tetragonal ordered AlAs0.5Sb0.5 [P-4m2]; PBEsol; lattice constant a 4.184 Å; lattice constant c 5.918 Å; density 4.018 g/cm³; mean distance to the nearest neighbour 2.532 Å; shortest distance from Sb to its first shell of neighbours 2.628 Å; longest distance from Sb to its first shell of neighbours 2.628 Å
orthorhombic ZrNbSi2 [Pmmm]; PBEsol; lattice constant a 3.705 Å; lattice constant b 3.808 Å; lattice constant c 4.662 Å; density 6.066 g/cm³; mean distance to the nearest neighbour 2.657 Å; shortest distance from Zr to its first shell of neighbours 2.657 Å
monoclinic ordered Ge0.1Si0.9 [Cm], pressurized to 6 GPa; PBEsol; lattice constant a 12.56 Å; lattice constant b 3.795 Å; lattice constant c 9.275 Å; density 2.810 g/cm³; mean distance to the nearest neighbour 2.313 Å; shortest distance from Si to its first shell of neighbours 2.307 Å
tetragonal barium iron arsenide, biaxially strained by +1.2% in the (001) plane; PBEsol; lattice constant a 3.965 Å; lattice constant c 12.21 Å; density 6.901 g/cm³; mean distance to the nearest neighbour 2.519 Å; shortest distance from As to its first shell of neighbours 2.306 Å; longest distance from As to its first shell of neighbours 2.306 Å [experimental value: unstrained BaFe2As2 (I4/mmm): a = 3.961, c = 13.02 Å (293 K, diffraction)]
Cs3BrI2 [C2/m], at 3 GPa; PBEsol; lattice constant a 17.88 Å; lattice constant b 5.958 Å; lattice constant c 10.33 Å; density 5.413 g/cm³; mean distance to the nearest neighbour 3.593 Å; shortest distance from Br to its first shell of neighbours 3.549 Å
tetragonal BaSnO2S [P4/mmm], pressurized to 6 GPa; PBEsol; lattice constant a 4.174 Å; lattice constant c 4.849 Å; density 6.292 g/cm³; mean distance to the nearest neighbour 2.327 Å; shortest distance from Sn to its first shell of neighbours 2.087 Å; longest distance from Sn to its first shell of neighbours 2.087 Å
4H-stannic sulfide; PBE+D3(BJ); lattice constant a 3.666 Å; lattice constant c 11.64 Å; density 4.483 g/cm³; mean distance to the nearest neighbour 2.582 Å [experimental value: a = 3.645 Å (4H); SnS2 (P-3m1): density = 4.5 g/cm³ (288 to 298 K)]
tetragonal La3Si2 [P4/mbm]; r²SCAN; lattice constant a 7.937 Å; lattice constant c 4.483 Å; density 5.562 g/cm³; mean distance to the nearest neighbour 2.909 Å; shortest distance from Si to its first shell of neighbours 2.429 Å; longest distance from Si to its first shell of neighbours 2.429 Å [experimental value: a = 7.87, c = 4.5 Å, density = 5.633 g/cm³ (X-ray)]
Cs3Mn8O17 [C2/m]; PBE+U; lattice constant a 16.26 Å; lattice constant b 4.020 Å; lattice constant c 11.77 Å; β of the conventional cell 97.30 °
TaNb4N5 [C2/m], at 10 GPa; r²SCAN; lattice constant a 10.32 Å; lattice constant b 3.036 Å; lattice constant c 7.673 Å; density 9.840 g/cm³; mean distance to the nearest neighbour 2.145 Å; shortest distance from Nb to its first shell of neighbours 2.158 Å
tetragonal ordered Ga0.25Al0.75S [I-42m], pressurized to 2.5 GPa; PBEsol; lattice constant a 7.157 Å; lattice constant c 5.752 Å; density 3.144 g/cm³; mean distance to the nearest neighbour 2.416 Å; shortest distance from S to its first shell of neighbours 2.259 Å; longest distance from S to its first shell of neighbours 2.282 Å
GeSnS3Se [P3m1]; r²SCAN+D3(BJ); lattice constant a 3.580 Å; lattice constant c 11.92 Å; density 4.599 g/cm³; mean distance to the nearest neighbour 2.521 Å; shortest distance from Ge to its first shell of neighbours 2.459 Å; longest distance from Ge to its first shell of neighbours 2.461 Å